DFT results

CaFeO12Sb4 [No. 2] was studied in r²SCAN+U, where its modulus of rigidity equals 51 GPa and its E equals 133 GPa.
CaNb2O8Th [No. 5] was studied in HSE06, where its theoretical E_gap equals 5.32 eV.
ordered ZnSb1.5As0.5 (104) [No. 76] was studied in r²SCAN (remark: may be polar), where its surface energy per unit area equals 0.49 J/m^2.
Within an independent-particle absorption spectrum (r²SCAN, shifted to HSE06's gap), Al2Te3 [Cmc21] (gap: HSE06, wavelength: 589, thickness: 500) is found to have a theoretical absorption onset relative to the band gap of 1.42 eV, a refractive index at 589 nm of 3.07 and a double refraction for 589 nm light of 0.330.
In experiments on SiO2 (phase not stated), the mean surface energy is 0.307 J/m² (silica). Within r²SCAN, a (010) slab of SiO2 (silicon dioxide) [No. 19] is found to have a surface energy per unit area of 2.00 J/m^2.
NbO5V [No. 75] was studied in r²SCAN+rVV10, where its formation energy per atom equals -2.72 eV atom⁻¹.
Within r²SCAN, IrLaPt2Si [No. 99] is found to have an energy above the lowest-energy combination of other phases of 51 meV/atom and a density of states at the Fermi energy of 0.17 per eV per atom.
As2Te [No. 164] was studied in r²SCAN+D4, where its net spin moment equals 0.00 Bohr magnetons per atom.
ZnSeO4 (zinc selenate) [No. 82] (temperature: 300) was studied in Boltzmann equation in PET-MAD, on a structure that the potential relaxed and DFT didn't, where its direction-averaged lattice thermal conductivity at 300 K from the phonon BTE with a machine-learning interatomic potential equals 1.50 W/m·K, its largest eigenvalue of the κ_l tensor at 300 K (MLIP + BTE) equals 1.65 W/m·K, its lattice thermal conductivity along the least conductive direction at 300 K (BTE, machine-learned potential) equals 1.21 W/m·K, its ratio of largest to smallest principal lattice thermal conductivity at 300 K from the phonon Boltzmann equation with a machine-learnt potential equals 1.36, its κ_L,avg (300 K, isotopically pure, BTE, MLIP) equals 1.51 W/m·K and its mode-averaged relative phonon linewidth ⟨Γ/ω⟩ (MLFF + BTE, 300 K) equals 6.99 %.
BeRuSi [No. 153] (temperature: 300) was studied in Boltzmann equation in PET-MAD, on a structure that the potential relaxed and DFT didn't, where its direction-averaged lattice thermal conductivity at 300 K from the phonon BTE with a machine-learning interatomic potential equals 16.56 W/m·K, its largest eigenvalue of the κ_l tensor at 300 K (MLIP + BTE) equals 17.48 W/m·K, its lattice thermal conductivity along the least conductive direction at 300 K (BTE, machine-learned potential) equals 16.11 W/m·K, its ratio of largest to smallest principal lattice thermal conductivity at 300 K from the phonon Boltzmann equation with a machine-learnt potential equals 1.08, its κ_L,avg (300 K, isotopically pure, BTE, MLIP) equals 17.33 W/m·K and its mode-averaged relative phonon linewidth ⟨Γ/ω⟩ (MLFF + BTE, 300 K) equals 0.82 %.
Within r²SCAN+U+rVV10, Cu2O3Sr [No. 65] (remark: without LO-TO splitting) is found to have a highest Γ-point phonon frequency of 605 cm-1.
Within r²SCAN, Ga3Si2As3 [R3m] is found to have a formation energy per atom of -0.26 eV atom⁻¹.
Experiment gives MnRh2Sn (Fm-3m) a saturation moment per atom of 0.775 μB (Heusler, 5 K). Within r²SCAN, Heusler MnRh2Sn [No. 225] (remark: the magnetic order is undecided) is found to have a highest magnetic moment on any atom of 4.09 μ_B, a magnetic polarization J of 0.00 T and a modulus of the electron spin polarization P(E_F) of 0.00 %.
Within r²SCAN, KSnS2Cl [Pnma] is found to have a bulk modulus B of 30 GPa.
Within GGA-PBEsol, AlOSc3 [No. 221] is found to have a bulk modulus B of 111 GPa.
Within a model fitted to full electron-phonon transport (PBEsol, on bands fitted to HSE06's), LaS2Tl [No. 166] (carriers: holes) is found to have a maximum p-type power factor (direction-averaged, from a model fitted to full matrix elements) of 2.6 μW/(cm K²).
Within r²SCAN+rVV10, CaPb3Te4 [Pm-3m] is found to have a net spin moment of 0.00 Bohr magnetons per atom.
N3ScW [No. 148] (wavelength: 355, thickness: 2000, diameter: 80, bias: 5, gap: HSE06, bands: semilocal) was studied in a photodiode's simulation (drift-diffusion, with HSE06's gap and AMSET on r²SCAN's bands), where its photodiode f_3dB equals 1.89 GHz, its photodiode quantum efficiency (QE) at 355 nm equals 100 %, its bandwidth-efficiency product equals 1.89 GHz and its J_sat equals 672.3 A/cm².
Within HSE06, SnP2O7 (stannic pyrophosphate) [No. 176] is found to have a theoretical minimum vertical gap between the valence and conduction bands of 6.28 eV, a theoretical density of 3.45 g/cm^3 and an energy above the lowest-energy combination of other phases of -84 meV/atom.
Ru2S4Si [No. 227] was studied in r²SCAN, where its net spin moment equals 0.00 Bohr magnetons per atom.
Experimentally, Cu4O3 (I41/amd) has a volume of 12.09 Å³/atom (diffraction). Within r²SCAN+U, Cu4O3 [No. 141] is found to have a volume of 11.9 Å³ per atom.
Within Boltzmann equation in PET-MAD, on a structure that the potential relaxed and DFT didn't, LiNSr [No. 62] (temperature: 300) is found to have a relative coherence contribution to the lattice thermal conductivity at 300 K (BTE, machine-learned potential) of 5.00 %, a four-phonon scattering fraction for heat-carrying phonons at 300 K (BTE, MLIP) of 6.0 %, a phonon mean-free-path at a normalised accumulated thermal conductivity of 0.5 at 300 K (Peierls–Boltzmann equation, ML interatomic potential) of 21.9 nm, an a-axis lattice thermal conductivity at 300 K (BTE, machine-learned potential) of 4.48 W/m·K, a κ_lat along the b axis at 300 K from the phonon Boltzmann equation with a machine-learned potential of 8.73 W/m·K and a c-axis lattice thermal conductivity at 300 K from the Boltzmann transport equation with a machine-learned potential of 4.35 W/m·K.
Within r²SCAN+rVV10, the (112) surface of Ag2MgSiS4 [I-4] is found to have a surface energy per unit area of 0.73 J/m^2.
Within r²SCAN, Li2Ge2O5 (lithium digermanate) [No. 44] is found to have a theoretical density of 3.78 g/cm^3, an energy above the lowest-energy combination of other phases of 75 meV/atom and a cohesive energy E_c of 4.74 eV atom⁻¹.
Within GGA-PBEsol, zincblende magnesium selenide is found to have a modulus of rigidity of 15 GPa and an E of 41 GPa.
B3NaSi [No. 166] was studied in r²SCAN+rVV10, where its theoretical density equals 2.36 g/cm^3, its energy above the lowest-energy combination of other phases equals -58 meV/atom and its cohesive energy E_c equals 5.12 eV atom⁻¹.
Within r²SCAN, ordered SrZr0.5Ti0.5B2O6 [No. 148] is found to have a modulus of rigidity of 43 GPa and an E of 115 GPa.
Within r²SCAN+U, Ba3WO6 [C2/c] is found to have a theoretical density of 7.04 g/cm^3 and an energy above the lowest-energy combination of other phases of -30 meV/atom.
Rb3K3NaMg7H8F13 [Pmm2] (carriers: holes) was studied in HSE06 with spin-orbit coupling where it matters, at 300 K, where its HSE06 hole DOS mass equals 1.13 m0.
Within r²SCANh, ScNb3O6 [P6322] is found to have an optical dielectric constant of 8.87, a frequency of the lowest-lying optic mode at the zone centre of 86 cm-1 and a highest Γ-point phonon frequency including LO–TO splitting of 737 cm-1.
ordered Cs0.5K0.5InSb4 (011) [No. 31] was studied in r²SCAN+rVV10 (remark: may be polar), where its surface energy per unit area equals 0.54 J/m^2.
ordered Ge0.125Si0.875 [No. 215] was studied in HSE06, where its theoretical E_gap equals 0.96 eV.